DFT results

Calculations on a (001)-oriented surface of β-Mn-type Mo3Al2C (3.4 Å film) with r2SCAN+SOC yield a computed band gap E_g of 0.00 eV. When bulk Mo3Al2C (β-Mn type, P4332) is measured, the band gap is 0 eV (a metal, no gap).
Calculations on tetragonal SRO in No. 140 with PBEsol yield a N(E) within ~0.4 eV of E_F of 0.558 states/eV per atom, a spin polarization near the Fermi level of -16.37 % and a highest spin magnetic moment among all atomic sites of 0.970 μ_B. In the lab, SrRuO3 (perovskite, Pnma) shows an ordered moment of 1.4 μB (for Ru, neutron diffraction).
With HSE06, we obtain for La3YBi2Sb2 in No. 65 (remark: doubtful: it includes the strain energy of another functional's geometry) a ΔE_f of -1.37 eV/atom.
Calculations on WV2O6 in P42/mnm with HSEsol yield a N(E) within ~0.4 eV of E_F of 0.001 states/eV per atom and a highest spin magnetic moment among all atomic sites of 1.623 μ_B. Measurements on it find an ordered moment of 0.9 μB (for V, neutron powder diffraction).
Calculations on a (100)-oriented surface of La5SnTe4 in No. 87 (10.2 Å film) with mBEEF yield a workfunction of 2.92 eV.
With r2SCAN, we obtain for NaLuSeS in P2/m a formation energy referenced to the R-3m phases of NaLuSe2 and NaLuS2 of 11.39 meV atom⁻¹.
Calculations on neutral interstitial Pd (Pd_{i}) in CaPd4Al6 in No. 187 (33-atom cell, from the pure elements) with PET-OMAD-S (machine-learned potential) yield a defect formation energy of 0.36 eV.
Calculations on Ge incorporated on the In sublattice (GeIn) in MgTiPdIn in No. 99 (1 in 8) with PBEsol yield a N(E) within ~0.4 eV of E_F of 0.780 states/eV per atom.
Calculations on a neutral Se-site vacancy (VSe) (site 2 of 3) in ordered Mg0.125Zn0.875S0.625Se0.375 in No. 156 (48-atom cell) with LDA yield a computed largest energy gap near the Fermi level of 1.507 eV and a computed HOMO-LUMO gap of 1.507 eV.
Calculations on ordered NaNbSe1.5S0.5 in No. 156 with r2SCAN yield a unit cell dimension a of 3.526 angstrom, a c of 14.68 angstrom, a ρ of 5.259 g/cm^3, a mean nearest-neighbour (NN) spacing of 2.660 angstrom and a min. internuclear distance of 2.537 angstrom.
Calculations on a (100)-oriented surface of ScAsTe in No. 129 (9.7 Å film) with v2-sregTM yield a computed band gap E_g of 0.00 eV.
Calculations on orthorhombic LaTiO3 in Pnma with r2SCAN+SOC yield a N(E) within ~0.4 eV of E_F of 0.491 states/eV per atom.
With r2SCAN, we obtain for W substituting for Mo in Y2Mo2O7 in Fd-3m (1 in 8) a N(E) within ~0.4 eV of E_F of 0.227 states/eV per atom and a highest spin magnetic moment among all atomic sites of 1.468 μ_B.
With r2SCAN, we obtain for SrRh2Sn2 in I4/mmm a N(E) within ~0.2 eV of E_F of 0.375 states/eV per atom.
With r2SCAN, we obtain for In2Al3GaAs4Sb2 in No. 1 a V/N of 26.6 Å³ per atom.
Calculations on a (11-20)-oriented surface of ScCuSe2 in No. 156 (7.8 Å film) with HISS yield a computed smallest direct gap of 2.729 eV.